Calculated properties

Crystal & Space group & Case & Theory & Remark & Result & lab value \\
\hline
ordered Zr0.5Hf0.5O2 & P-4m2, no. 115 & +1% biaxial strain parallel to (001) & AM05 & - & ΔE vs. the undeformed cell 3.715 meV per atom; direction-averaged in-plane stress σip (positive for tension) 5.587 GPa & - \\
In5As3Sb2 & Imm2 & - & GGA-PBEsol & - & calculated E_gap 0.0 eV & InAs0.6Sb0.4 (random alloy without CuPt ordering, F-43m): band gap 0.12 eV (film, 13 K, photoluminescence) \\
fcc Y & Fm-3m & - & GGA-PBEsol & - & volume 31 Å³/atom & Y (P63/mmc): volume 33.79 Å³/atom (diffraction) \\
C1 N1 Nb1 Ti1 & P4/mmm, no. 123 & - & GGA-PBEsol & - & lowest Γ-point phonon frequency excluding acoustic modes (imaginary reported as negative) 236.4 cm-1 & - \\
B19 TiPd & - & uniaxially strained by +4.5% along [010], zero transverse strain & PET-MAD-S 1.6 (machine-learned potential) & - & lowest Γ-point phonon frequency excluding acoustic modes (imaginary reported as negative) 75.09 cm-1 & - \\
ordered Cd0.4Zn0.6S0.8Se0.2 & R3m, no. 160 & P = 0.5 GPa & HSE & - & calculated min. direct gap 2.366 eV & - \\
Sr2CdP2 & Ibam & on the lattice of Sr2ZnP2 & GGA-PBE & - & CBM effective mass 0.53 m_0 & - \\
ordered Pb3SnSe1.5Te2.5 & Amm2, no. 38 & -0.5% biaxial strain parallel to (001) & GFN1-xTB (tight binding) & - & ΔE vs. the undeformed cell 1.172 meV per atom; direction-averaged in-plane stress σip (positive for tension) -1.364 GPa & - \\
Bi2 Na3 & C2/c, no. 15 & - & GGA-PBEsol & - & mean Na-site bond distance (CN = 10) 3.439 Å & - \\
La2ScAlO6 & P4/mmm & - & r²SCAN & doubtful: it includes the strain energy of another functional's geometry & E_f -3.7 eV/atom & - \\
ordered Cd0.5Zn0.5O & Cm, no. 8 & -1.5% biaxial strain parallel to (001) & GGA-PBE & - & volume 14 Å³/atom & - \\
H1 Mn1 O2 & Pmn2_1, no. 31 & - & HSE03 & not the ground state & largest atomic spin magnetic moment 3.352 μB & - \\
SnSi3C4 & P-43m & -1.2% uniaxial strain along [111] & DFT-LDA & - & volume 11 Å³/atom & - \\
4H-SiC & - & - & GLLB-SC & - & CBM effective mass 0.36 m_0 & electron mass 0.4 m_e (4H, per valley with 3 valleys, used for Richardson constant on (0001)) \\
S2 Zr1 & Fm-3m, no. 225 & - & GGA-PBEsol & - & density ρ 4.360 g/cm3; avg. NN distance rNN 2.678 Å; a-axis length 6.186 Å; mean S-site bond distance (CN = 4) 2.678 Å & S2 Zr1 (C6 (CdI2 type), P-3m1): density 3.87 g/cm³ (298 K) \\
Ga1 Na1 Te2 & I4/mcm, no. 140 & - & GGA-PBEsol & - & volume 28 Å³/atom & - \\
H1 Se1 Y1 & P-6m2, no. 187 & uniaxially strained by +2.4% along [11-20], zero transverse strain & GGA-PBEsol & - & lowest Γ-point phonon frequency excluding acoustic modes (imaginary reported as negative) 182.8 cm-1 & - \\
Cd3 Pb3 S2 Se4 & P4mm, no. 99 & - & GGA-PBE & - & volume 26 Å³/atom & - \\
Ta2PdS6 & C2/m & +1.5% uniaxial strain along [010] & PBE+D3(BJ) & - & volume 19 Å³/atom & unstrained Ta2PdS6 (C2/m): volume 19.25 Å³/atom (diffraction) \\
rock-salt SrO & - & - & PBEsol+D3 & - & volume 17 Å³/atom & volume 14.99 Å³/atom (diffraction) \\
CuCrHfSe4 & P2/m & - & GGA-PBE & - & largest atomic spin magnetic moment 2.661 μB & - \\
Au1 Lu1 Sn1 & P6_3mc, no. 186 & - & GGA-PBEsol & - & density ρ 12.34 g/cm3; avg. NN distance rNN 2.808 Å; a-axis length 4.588 Å; c lattice constant 7.241 Å; mean Lu-site bond distance (CN = 14) 3.286 Å & - \\
Pb2 Se1 Sn1 Te2 & P-3m1, no. 164 & - & DFT-LDA & - & E_f -0.4 eV/atom & - \\
Cs1 I1 & Pm-3m, no. 221 & same cell size and shape as TlI & GGA-PBE & - & Hill shear modulus 15.26 GPa; VRH-averaged elastic modulus E 39.55 GPa; elastic tensor component C11 46.12 GPa; elastic tensor component C12 25.30 GPa; elastic tensor component C44 19.73 GPa & unstrained Cs1 I1 (CsCl type, Pm-3m): shear modulus 7.24 GPa (298 K, Hill average of measured single-crystal constants, ultrasonic pulse); unstrained Cs1 I1 (cubic, Pm-3m): Young's modulus 18 GPa (polycrystal, 293 K) \\
ordered In0.5Ga0.5As0.75P0.25 & P3m1, no. 156 & - & GGA-PBEsol & - & volume 25 Å³/atom & - \\
Al4 C2 Ge1 & R3m, no. 160 & P = 6 GPa & DFT-LDA & doubtful: the k-mesh, or the interpolation on it, may be too coarse & total density of states (TDOS) at EF 0.270 states/eV per atom & - \\
stishovite (SiO2) & - & - & GGA-PBEsol & - & calculated E_gap 5.2 eV & optical gap 8.75 eV (single crystal, 290 K, optical absorption threshold) \\
cubic SrZrO3 & Pm-3m, no. 221 & P = 5 GPa & GGA-PBE & - & volume 14 Å³/atom & SrZrO3 (Pnma) at ambient pressure: volume 13.79 Å³/atom (diffraction) \\
N2 Nb1 Ti1 & R-3m, no. 166 & - & GGA-PBE & - & density ρ 6.876 g/cm3; avg. NN distance rNN 2.147 Å & - \\
Ba2 Nb1 O6 Ti1 & P4/mmm, no. 123 & strained +6.75% in shear between [100] and [001] & r²SCAN & - & lowest Γ-point phonon frequency excluding acoustic modes (imaginary reported as negative) 91.88 cm-1 & - \\
PbSrTi2O6 & Fm-3m & - & GGA-PBE & doubtful: it includes the strain energy of another functional's geometry & E_f -2.7 eV/atom & - \\
Ru4Ir3 & P3m1 & at 3 GPa & WC & - & density of states within about 0.4 eV of the Fermi energy 0.863 states/eV per atom & - \\